DFT results

Calculations on Ba2ScO3I in P4/nmm with HSE06+D3 yield a computed energy gap of 4.33 eV.
Calculations on orthorhombic HAsO$_{2}$ (metaarsenous acid) in Cmm2, No. 35 with DD-r2SCANH with spin-orbit coupling yield a computed energy gap of 6.47 eV.
Calculations on trigonal Li$_{2}$MgS$_{2}$ in P-3m1, No. 164 with HSE06 yield a computed energy gap of 4.63 eV.
Calculations on sulvanite Cu3VS4 in P-43m with HSE06 yield a computed energy gap of 2.03 eV. In the lab, it shows an optical gap of 1.3 eV (at an unstated temperature, by infrared absorption).
With HSE06, we obtain for Cu3TaTeSe2S in Cm a computed energy gap of 2.15 eV.
Calculations on GdScO3 in Pnma with r²SCAN yield a computed energy gap of 4.62 eV.
With HSE06, we obtain for monoclinic TlCu$_{3}$Se$_{2}$ in C2/m, No. 12 a computed energy gap of 0.95 eV.
Calculations on rhombohedral LiAlO$_{2}$ (lithium aluminate) in R-3m, No. 166 with an optimally tuned hybrid yield a computed energy gap of 9.94 eV.
With HSE06, we obtain for rhombohedral ThPBr in R-3m, No. 166 a computed energy gap of 1.84 eV.
Calculations on La3CuSnS7 in P63 with HSE06 yield a computed energy gap of 2.87 eV.
With GW (G0W0 from r2SCAN), we obtain for NaGe2N3 in Cmc21 (start: r²SCAN) a computed energy gap of 4.41 eV.
Calculations on orthorhombic SrLaAl$_{4}$ in Pmma, No. 51 with r²SCAN yield a computed energy gap of 0.00 eV.
Calculations on monoclinic TlYO$_{2}$Br$_{2}$ in P2$_{1}$/m, No. 11 with HSE06 yield a computed energy gap of 2.89 eV.
Calculations on tetragonal LiYF$_{4}$ (YLF) in I4$_{1}$/a, No. 88 with rVV10 yield a computed energy gap of 7.64 eV. In the lab, it shows a band gap of 10.3 eV (scheelite, single crystal).
With HSE06, we obtain for orthorhombic CsLaSiS$_{4}$ in Pnma, No. 62 a computed energy gap of 3.79 eV.
Calculations on monoclinic HfSi$_{2}$PoO$_{8}$ in C2/m, No. 12 with HSE06 yield a computed energy gap of 4.17 eV.